compound & symmetry & case & functional & remark & result & observed \\
\hline
W3Mo2 & C2/m & +3% shear strain between [001] and [010] & PBEsol & - & average DOS within approximately ±0.2 eV of the Fermi level 0.519 states/eV per atom; elastic strain energy 5.799 meV/atom; shear stress σ_s 4.002 GPa & - \\
Sn2SiGeO8 & Pmmm & +1% strain along [100], no Poisson relaxation & rigid-ion Morse (force field) & - & elastic strain energy 1.464 meV/atom; σ_uniaxial (tensile > 0) 4.451 GPa & - \\
ScB5N6 & P-62m & - & rev-vdW-DF2 & - & average volume per atom 9 Å^3/atom & - \\
ordered Sn0.5Si0.5C & P3m1 & - & PBEsol & - & transverse wave speed c_T in a polycrystalline solid 4.628 km/s; Debye temperature from elastic constants 647.3 K & - \\
CdGeTeSe & P-6m2 & - & rev-vdW-DF2 & - & a 4.713 Å; unit-cell edge length c 14.41 Å; density 4.690 g/cm³; mean nearest-neighbor separation 2.737 Å & - \\
MoO3 & Ama2 & - & LDA & doubtful & electron band mass 0.88 m0 & - \\
YIn2N3 & Immm & - & PBE & - & lowest ω_opt(Γ) (< 0 if imaginary) 116.9 cm^-1 & - \\
zinc-blende AlAs & F-43m & +0.75% biaxial strain in the (001) plane & PBE & - & density 3.566 g/cm³; mean nearest-neighbor separation 2.489 Å; shortest As nearest-neighbour distance 2.489 Å; longest As bond length in the first coordination shell 2.489 Å; lattice strain perpendicular to the (001) planes -0.713 % & unstrained AlAs (zincblende, F-43m): density = 3.76 g/cm³ (calculated from lattice parameter) \\
WGeSi & Pm & +2% isotropic strain within the (001) plane & PBE & - & a 4.751 Å; cell length b 4.745 Å; unit-cell edge length c 8.010 Å; density 10.47 g/cm³; mean nearest-neighbor separation 2.636 Å; shortest Ge nearest-neighbour distance 2.635 Å & - \\
AuInSn2 & P-3m1 & - & PBE & - & single-crystal elastic constant C13 33.17 GPa; single-crystal elastic constant C33 39.01 GPa; single-crystal elastic constant C44 12.92 GPa; Poisson's ratio from the Hill-averaged bulk and shear moduli 0.368; aggregate compressional wave velocity V_P 2.570 km/s; transverse wave speed c_T in a polycrystalline solid 1.175 km/s & - \\
ordered Ge0.125Si0.875 & I-42m & - & GFN1-xTB (tight binding) & - & hole effective mass (harmonic mean over directions) 0.292 m0; Hill shear modulus 44.99 GPa; Young's modulus E in the Hill approximation 114.0 GPa; single-crystal elastic constant C11 126.0 GPa; single-crystal elastic constant C12 59.56 GPa & - \\
ordered SnS0.5Te0.5 & P4/mmm & - & r²SCAN & without LO-TO splitting & ω_max(Γ) 98 cm^-1 & - \\
ZrSi4GeN8 & I-4 & +1.6% biaxial (001) strain at constant perpendicular cell length & r²SCAN & - & elastic strain energy 8.825 meV/atom; direction-averaged in-plane stress σ_ip (positive for tension) 8.238 GPa & - \\
Ti3Ta3Al2C4 & P-3m1 & +1.2% isotropic strain within the (0001) plane & PBE & - & calculated energy gap 0.0 eV & - \\
PtTe2 & P-3m1 & - & r2SCAN+rVV10 & - & lowest ω_opt(Γ) (< 0 if imaginary) 105.2 cm^-1 & - \\
KLaZr2Se6 & P4/mmm & pressure: 3 GPa & PBEsol & - & ΔV/V -4.172 % & - \\
CdHgSeTe & P3m1 & - & r²SCAN & - & a 4.508 Å; unit-cell edge length c 7.368 Å; density 6.652 g/cm³; mean nearest-neighbor separation 2.713 Å; shortest Cd nearest-neighbour distance 2.657 Å; longest Cd bond length in the first coordination shell 2.804 Å & - \\
InAl5N6 & P3m1 & - & LDA & - & a 3.152 Å; unit-cell edge length c 15.34 Å; density 4.198 g/cm³; mean nearest-neighbor separation 1.895 Å; shortest Al nearest-neighbour distance 1.865 Å; longest Al bond length in the first coordination shell 1.909 Å & - \\
In2Si2O7 & C2/m & pressure: 3 GPa & PBEsol & without LO-TO splitting & ω_max(Γ) 1147 cm^-1 & In2Si2O7 (C2/m) at ambient pressure: highest zone-centre phonon = 1175 cm⁻¹ (infrared spectroscopy) \\
HfSSe & P3m1 & +0.75% uniaxial strain parallel to [1-100] & HSE06@PBE & - & calculated energy gap 1.3 eV & - \\
AlInGa2Zn2O8 & Pm & - & PET-OMat-S (machine-learned potential) & - & average volume per atom 11 Å^3/atom & - \\
BiTeCl & P63mc & +3% isotropic strain within the (0001) plane & PBE+D3(BJ) & - & lattice strain perpendicular to the (0001) planes -3.794 % & - \\
MgGeSi2N4 & I-4 & - & PBEsol & - & a 4.831 Å; unit-cell edge length c 7.806 Å; density 3.813 g/cm³; mean nearest-neighbor separation 1.870 Å & - \\
In3Na5O4 & I4/mmm & - & PBE & - & average volume per atom 18 Å^3/atom & - \\